Crystal & Symmetry & System & Theory & Remark & Theoretical energy band gap [eV] & experimental value \\
\hline
Ga4PAs3 & R3m & - & EV93 & - & 1.23 & Ga4PAs3 (alloy, F-43m): band gap = 1.72 eV (film, photoluminescence) \\
Au2SnS3 & Cc & - & GW (G0W0@r2SCAN) & - & 1.06 & - \\
Mg$_2$LuAg & F$\bar{4}$3m, cubic & - & MS2 & - & 0.00 & - \\
Cs$_2$AuBr & P4/mmm, tetragonal & - & DFT-PBEsol & - & 2.14 & - \\
Sr$_3$La$_3$P$_3$TeSe$_2$ & Cm, monoclinic & - & DFT-PBEsol & - & 0.84 & - \\
ordered Na$_3$GaAs$_{1.5}$P$_{0.5}$ & Cm, monoclinic & on the lattice of Na6Al2As3P & DFT-HSE06 & - & 1.51 & - \\
MnFeAl$_2$ & P4/mmm, tetragonal & +1% biaxial strain in the (100) plane & DFT-HSE06 & - & 0.00 & - \\
Y$_4$RuCu$_3$ & P4/mmm, tetragonal & - & DFT-HSE06 & - & 0.00 & - \\
AlB$_2$N$_3$ & P3m1, trigonal & at 10 GPa & DFT-HSE06 & - & 4.37 & - \\
hexagonal gadolinium oxide & P$\bar{3}$m1, trigonal & +1.12% shear strain between [1-100] and [0001] & DD-r2SCANH & doubtful: the k-points may have missed a band edge, or a crossing of bands & 6.08 & unstrained Gd2O3 (Ia-3): band gap = 5.2 eV \\
Sc$_2$Ge & P$\bar{3}$m1, trigonal & - & optPBE-vdW & - & 0.00 & - \\
ZrZnCuIn & F$\bar{4}$3m, cubic & - & DFT-PBEsol & - & 0.00 & - \\
Mn$_2$InGa$_2$ & Cmmm, orthorhombic & - & PBEsol+DMFT & not the ground state & 0.00 & - \\
Ta$_2$NbRu$_2$Cu & P4mm, tetragonal & - & DFT-PBEsol & - & 0.00 & - \\
ordered CaSe$_{0.25}$Te$_{0.75}$ & Cmmm, orthorhombic & +1.5% uniaxial strain along [010] & HSE12s & - & 2.37 & - \\
ReVS3Se & P3m1 & on the lattice of WReS3Se & DFT (LDA) & - & 0.00 & - \\